Computed values

Ru3Ir (space group P63/mmc, no. 194) by r2SCAN -> mass density 15.07 g/cc, E_compound − E_competing phases -11 meV/atom, atomisation energy per atom 6.55 eV/atom, density of states at the Fermi level 0.74 per eV per atom
monoclinic Sr2ScSbO6 by HSE06 -> static relative permittivity 19.6; vs observed: Sr2ScSbO6 (tetragonal): static permittivity 12.5 (at 1 MHz)
Mg2ScSbO6 (space group R3, no. 146) by a hybrid's calculation of manganese's light (HSE06 ΔSCF on r²SCAN+U's structure, scaled to measurement) -> E_em(Mn²⁺) 1.778 eV
MgTi3N4 (space group Cmmm, no. 65) by r2SCAN -> surface energy for the energetically favored orientation and termination 1.21 J m-2, work function of the most stable termination of the lowest-energy surface 2.71 eV
rhombohedral barium titanium oxide by DD-r²SCANH with spin-orbit coupling -> minimum direct energy gap less the fundamental gap with the dielectric-dependent hybrid DD-r²SCANH 0.32 eV
hcp Zn (space group P63/mmc), no spin by r²SCAN+rVV10 -> mass density 7.71 g/cc, atomisation energy per atom 1.68 eV/atom, density of states at the Fermi level 0.177 per eV per atom; vs observed: Zn (P63/mmc): cohesive energy 131 kJ/mol; Zn (hexagonal close-packed, P63/mmc): density 7.14 g/cm³
BaPd2Sb2 (space group I4/mmm, no. 139) by r2SCAN -> theoretical energy gap 0.00 eV
Zr4N3 (space group C2/m, no. 12) by r2SCAN -> area-weighted mean surface energy from the Wulff construction 1.67 J m-2, Wulff area ratio A_{hkl}/A_total for the dominant form 63.1 %, ECS flatness 1.03, elongation of the Wulff shape 1, particle sphericity from the Wulff construction 0.83, ΔE_f (5 nm particle) -1.497 eV/atom
chalcopyrite BeGeAs2, (110) surface by RPBE (remark: on (110), next to As, Be and Ge) -> E_ads(dissociated N2, adjacent fragments, RPBE) 0.63 eV
HfGeO4 (space group I41/a) by HSE06 with spin-orbit coupling where it matters, over all directions -> conduction-band effective mass 0.83 mₑ
Sc3Pd2In3 (space group P-62m, no. 189), (10-11) surface by r2SCAN -> specific surface energy 1.29 J m-2
In7V8WO28 (space group C2, no. 5) by r2SCAN -> heat of formation -2.24 eV/atom
SnGe3 (space group P-4m2), (110) surface by r²SCAN+rVV10 -> specific surface energy 1.04 J m-2
CaNiTeO6 (space group P312, no. 149) by r²SCAN+U -> shear modulus μ 62 GPa, Young's modulus of elasticity 158 GPa
Bi7V8WO32 (space group P1) by r2SCAN -> heat of formation -2.10 eV/atom
LaNi2In2 (space group C2/m), (310) surface by r2SCAN -> non-dissociative H2O adsorption energy with the r2SCAN functional -0.72 eV